Calculated properties

Measurements on Ti2O3 (R-3c) at ambient pressure find a volume of 10.53 Å³/atom (diffraction). At the GFN1-xTB (tight binding) level, Ti2O3 (R-3m) (at 1.5 GPa) (remark: doubtful: it relaxed to a cell whose proportions differ from the given one's by over 8%) shows an atomic volume of 19.8 Å^3/atom.
At the MACE-MPA-0 (machine-learned potential) level, Fe2Co2PdNi3 (No. 25) ((001) biaxial strain, ε = +1%) shows an atomic volume of 12.0 Å^3/atom.
According to r2SCAN+D3(BJ), Al4TeSeS2 (No. 156) ((0001) biaxial strain, ε = +1.5%) has an atomic volume of 25.2 Å^3/atom.
At the DFT-PBEsol level, CsKFCl (No. 123) shows an atomic volume of 31.9 Å^3/atom.
At the DFT-PBEsol level, ordered Ta0.5Nb0.5 (No. 221) shows an atomic volume of 17.6 Å^3/atom.
According to PET-OMat-S (machine-learned potential), MgZnO2 (P3m1) (+1.5% uniaxial strain along [0001]) has an atomic volume of 12.4 Å^3/atom.
At the DFT-PBEsol level, MgZn5O6 (No. 21) (uniaxial strain ∥ [001]: -1.5%) shows an atomic volume of 11.8 Å^3/atom.
According to MACE-MPA-0 (machine-learned potential), Hf2ZrSnO8 (No. 25) has an atomic volume of 11.5 Å^3/atom.
As measured, unstrained ReO3 (Pm-3m) has a volume of 13.02 Å³/atom (diffraction). According to MACE-MPA-0 (machine-learned potential), cubic ReO3 (Pm-3m) (+1% uniaxial strain along [001]) has an atomic volume of 13.7 Å^3/atom.
In experiments on CuGaO2 (R-3m), the volume is 11.32 Å³/atom (diffraction). At the PBEsol+D4 level, 2H-CuGaO2 (No. 194) shows an atomic volume of 10.7 Å^3/atom.
At the DFT-PBEsol level, KCdI3 (Pm-3m) (at 6 GPa) shows an atomic volume of 34.0 Å^3/atom.
According to EAM (force field), Co2FeMg (No. 225) has an atomic volume of 14.1 Å^3/atom.
According to SevenNet-0 (machine-learned potential), SnSi5C6 (No. 5) ((100) biaxial strain, ε = +0.8%) has an atomic volume of 11.5 Å^3/atom.
According to DFT (r2SCAN), V5CN4 (No. 166) (external pressure of 3 GPa) has an atomic volume of 8.6 Å^3/atom.
At the DFT-PBE level, Ba2SrTi3O9 (No. 99) shows an atomic volume of 13.0 Å^3/atom.
According to r2SCAN+D3(BJ), NbW2ReS8 (No. 25) has an atomic volume of 18.0 Å^3/atom.